{"compound": "Au₂O₄Pb", "space_group": "No. 88", "method": "r2SCAN+rVV10", "average volume per atom [Å³/atom]": 14}
{"compound": "AgTi₆Zn₂", "space_group": "No. 139", "method": "r2SCAN meta-GGA", "average volume per atom [Å³/atom]": 16}
{"compound": "Cl₂OW", "space_group": "No. 15", "method": "r2SCAN+U", "average volume per atom [Å³/atom]": 24}
{"compound": "Na2ZnF4", "space_group": "Pbam", "method": "r2SCAN meta-GGA", "average volume per atom [Å³/atom]": 12}
{"compound": "Mn2SiN3", "space_group": "Cc", "method": "r2SCAN meta-GGA", "average volume per atom [Å³/atom]": 11}
{"compound": "rhombohedral F₃Fe", "space_group": "No. 167", "method": "r2SCANh", "average volume per atom [Å³/atom]": 13, "experimental value": "volume 12.98 Å³/atom (diffraction)"}
{"compound": "CsSiF5", "space_group": "Pnma", "method": "r2SCAN meta-GGA", "average volume per atom [Å³/atom]": 16}
{"compound": "Br₆PbTl₂", "space_group": "No. 14", "system": "no spin", "method": "HSEsol", "average volume per atom [Å³/atom]": 33}